Computed values

Q: What does DFT (r2SCAN) give for Pd<sub>5</sub>AuCu<sub>8</sub> (space group #38)?
A: The mean atomic volume is 13.2 A^3/atom.

Task: estimate the rSCAN result for ordered CdSiP<sub>0.5</sub>As<sub>1.5</sub> (space group #5).
Answer: mean atomic volume 23.2 A^3/atom

Task: estimate the PET-OMat-S+D3(BJ) (machine-learned potential) result for ordered Cs<sub>0.75</sub>Rb<sub>0.25</sub>SnBi (space group #8).
Answer: mean atomic volume 42.5 A^3/atom

Q: What does r2SCAN+D3(BJ)-ATM give for TiRh<sub>5</sub>Ga<sub>4</sub> (space group #123)?
A: The mean atomic volume is 13.7 A^3/atom.

Q: What does DFT (PBEsol) give for Hf<sub>2</sub>Rh<sub>2</sub>In (space group #127)?
A: The mean atomic volume is 18.0 A^3/atom.

Q: What does optB88-vdW give for post-perovskite CaIrO<sub>3</sub> (remark: doubtful)?
A: The mean atomic volume is 11.5 A^3/atom.
Experimentally, CaIrO3 (Cmcm) has a volume of 11.31 Å³/atom (205 K, diffraction).

Task: estimate the DFT (r2SCAN) result for Cs<sub>3</sub>KNiO<sub>4</sub> (space group #8).
Answer: mean atomic volume 22.4 A^3/atom

Task: estimate the DFT (PBEsol) result for Hf3Zr5Au8In4 (space group Amm2).
Answer: mean atomic volume 19.7 A^3/atom

Task: estimate the DFT (r2SCAN) result for Ba<sub>4</sub>SrAu<sub>2</sub>O<sub>8</sub> (space group #139).
Answer: mean atomic volume 17.1 A^3/atom

Task: estimate the SevenNet-l3i5 (machine-learned potential) result for MgRuIrGe (space group #216).
Answer: mean atomic volume 14.3 A^3/atom

Task: estimate the DFT (PBEsol) result for ordered Hf<sub>0.5</sub>Ti<sub>0.5</sub>WO<sub>4</sub> (space group #8).
Answer: mean atomic volume 12.8 A^3/atom

Task: estimate the MACE-MPA-0 (machine-learned potential) result for Cu<sub>6</sub>InSn (space group #187).
Answer: mean atomic volume 14.4 A^3/atom

Q: What does DFT (PBEsol) give for SrPb<sub>3</sub> (space group #221)?
A: The mean atomic volume is 30.2 A^3/atom.
In the lab, SrPb3 (P4/mmm) shows a volume of 30.84 Å³/atom (diffraction).

Q: What does PET-OMat-S+D3(BJ) (machine-learned potential) give for Ba<sub>2</sub>AuP (space group #139)?
A: The mean atomic volume is 30.0 A^3/atom.

Task: estimate the DFT (PBEsol) result for La<sub>3</sub>AlO (space group #221).
Answer: mean atomic volume 24.5 A^3/atom

Task: estimate the Stillinger-Weber (force field) result for ordered Cd<sub>0.2</sub>Hg<sub>0.4</sub>Zn<sub>0.4</sub>Se (space group #119).
Answer: mean atomic volume 25.8 A^3/atom